{"formula": "Ta3TiC2As2", "sg": "P3m1", "xc": "r²SCAN", "enthalpy of formation [eV/atom]": -0.8}
{"formula": "La5S7", "sg": "C2/m", "xc": "r2SCAN+rVV10", "⟨V_Bader⟩(La) [Å3]": 21.6, "⟨V_Bader⟩(S) [Å3]": 30.4}
{"formula": "Sn2AlPt2RhY3", "sg": "Amm2", "xc": "r²SCAN", "nearest-neighbour bond length d(Rh–Al) [Å]": 2.61, "nearest-neighbour bond length d(Rh–Sn) [Å]": 2.74, "nearest-neighbour bond length d(Pt–Al) [Å]": 2.77, "nearest-neighbour bond length d(Y–Pt) [Å]": 2.91}
{"formula": "CuLi2I3", "sg": "Cc", "xc": "r2SCAN+rVV10", "enthalpy of formation [eV/atom]": -1.0}
{"formula": "La4O3N2", "sg": "C2/m", "xc": "r²SCAN", "hole mass along an axis tilted 12° from [101] [m₀]": 1.4, "hole effective mass along the b axis [m₀]": 2.4, "hole mass along an axis tilted 6° from [10−1] [m₀]": 6.0}
{"formula": "germylpotassium (KGeH3)", "sg": "P21/m", "xc": "r²SCAN", "nearest-neighbour bond length d(Ge–H) [Å]": 1.59, "nearest-neighbour bond length d(K–H) [Å]": 2.84}
{"formula": "LuAgTe2", "sg": "P-421m", "xc": "r2SCAN+rVV10", "average Ag Bader charge [e]": 0.12, "average Lu Bader charge [e]": 1.81, "average Te Bader charge [e]": -0.97}
{"formula": "Na2DyPuO6", "sg": "R3", "xc": "HSE", "remark": "4f levels left out", "calculated energy gap [eV]": 3.3}
{"formula": "Ag3Te2", "sg": "Ibam", "xc": "r²SCAN", "enthalpy of formation [eV/atom]": -0.1}
{"formula": "Rh3PtGa4", "sg": "I4/mmm", "xc": "r²SCAN", "unscreened free-carrier plasma energy ħω_p [eV]": 5.38, "minimum unscreened plasma energy over polarizations [eV]": 4.60, "lowest plasmon energy [eV]": 19.50, "fraction of incident sunlight absorbed by an opaque specimen [%]": 43, "visible transmittance T_vis at a film thickness of 10 nm [%]": 31, "bandwidth of hyperbolic dispersion [eV]": 0.00}
{"formula": "C10H8CdN6Se2", "sg": "P21/c", "xc": "r2SCAN+rVV10", "K/μ": 2.87, "longitudinal elastic wave velocity (v_l) [km s⁻¹]": 2.89, "shear sound velocity [km s⁻¹]": 1.41, "Debye-averaged speed of sound [km s⁻¹]": 1.58, "Debye temperature [K]": 204, "minimum lattice thermal conductivity κ_min [W m-1 K-1]": 0.59}
{"formula": "CdPb6TeO10", "sg": "C2221", "xc": "r²SCAN", "volume [Å^3/atom]": 17}
{"formula": "SrAg2Rb2Br6", "sg": "C2/m", "xc": "r2SCAN+rVV10", "electron effective mass in a direction tilted 12 degrees from the a axis [m₀]": 0.37, "electron m* (∥ b) [m₀]": 0.38, "effective electron mass at 12° to the ab-plane normal [m₀]": 0.49}
{"formula": "Rb2LiMnBr5", "sg": "Cmc21", "xc": "r2SCAN+U+rVV10", "average Rb Bader charge [e]": 0.84, "average Li Bader charge [e]": 0.89, "average Mn Bader charge [e]": 1.36, "average Br Bader charge [e]": -0.79}
{"formula": "Pd4CaSi4", "sg": "P42/nmc", "xc": "r²SCAN", "interband part of Im ε(ω) at a photon energy of 0.5 eV": 28, "interband part of Im ε(ω) at a photon energy of 0.75 eV": 37, "interband part of Im ε(ω) at a photon energy of 1 eV": 31, "interband part of Im ε(ω) at a photon energy of 1.25 eV": 30, "interband part of Im ε(ω) at a photon energy of 1.5 eV": 24, "interband part of Im ε(ω) at a photon energy of 2 eV": 22}
{"formula": "delafossite silver cobaltite", "sg": "R-3m", "xc": "r2SCAN+U", "V_zz at the Ag nucleus [×10²¹ V/m²]": -16.3, "(V_xx − V_yy)/V_zz at the Ag site": 0.00, "V_zz at the Co nucleus [×10²¹ V/m²]": -0.23, "(V_xx − V_yy)/V_zz at the Co site": 0.00, "magnitude of the Co quadrupole coupling constant [MHz]": 2.34, "max. NQR freq. (Co) [MHz]": 0.501}
{"formula": "In2Ni4GdLa", "sg": "Pmm2", "xc": "r²SCAN", "Gd 4f PDOS per atom integrated over occupied states": 7.1, "occupied Gd 4f band centre relative to E_F [eV]": -5.22, "Ni 3d PDOS per atom integrated over occupied states": 8.9, "occupied Ni 3d band centre relative to E_F [eV]": -1.82, "In 5s PDOS per atom integrated over occupied states": 1.2, "occupied In 5s band centre relative to E_F [eV]": -5.99}
{"formula": "PaScAgS4", "sg": "Imma", "xc": "r²SCAN", "magnitude of the Pa spin magnetic moment with spin-orbit coupling [μB]": 0.80}
{"formula": "rocksalt stannous telluride", "xc": "HSE", "calculated smallest direct gap [eV]": 0.17, "calculated E_gap with SO coupling [eV]": 0.07, "calculated min. direct gap (incl. SOC) [eV]": 0.07, "lab value": "band gap 0.3 eV (NaCl type), band gap 0.18 eV (rock salt)"}
{"formula": "ZnRhYLa", "sg": "F-43m", "xc": "r²SCAN", "interband part of Im ε(ω) at a photon energy of 3 eV": 15, "interband part of Im ε(ω) at a photon energy of 5 eV": 8.3}
{"formula": "Ba3Pd4In4", "sg": "Immm", "xc": "r²SCAN", "remark": "metallic, and in good metals electrons carry most of the heat", "K/μ": 3.12, "longitudinal elastic wave velocity (v_l) [km s⁻¹]": 3.30, "shear sound velocity [km s⁻¹]": 1.56, "Debye-averaged speed of sound [km s⁻¹]": 1.76, "Debye temperature [K]": 177, "minimum lattice thermal conductivity κ_min [W m-1 K-1]": 0.41}
{"formula": "quaternary Heusler SnRhCoMn", "sg": "F-43m", "xc": "r²SCAN", "volume [Å^3/atom]": 14}
{"formula": "Sc2VO8As", "sg": "I-4m2", "xc": "r²SCAN", "K/μ": 2.55, "longitudinal elastic wave velocity (v_l) [km s⁻¹]": 7.79, "shear sound velocity [km s⁻¹]": 3.95, "Debye-averaged speed of sound [km s⁻¹]": 4.43, "Debye temperature [K]": 582, "minimum lattice thermal conductivity κ_min [W m-1 K-1]": 1.7}
{"formula": "GaZnPtIr", "sg": "F-43m", "xc": "r²SCAN", "CIELAB lightness L*": 76, "color coordinate a*": 1, "color parameter b*": 2, "C* (CIELAB color)": 2}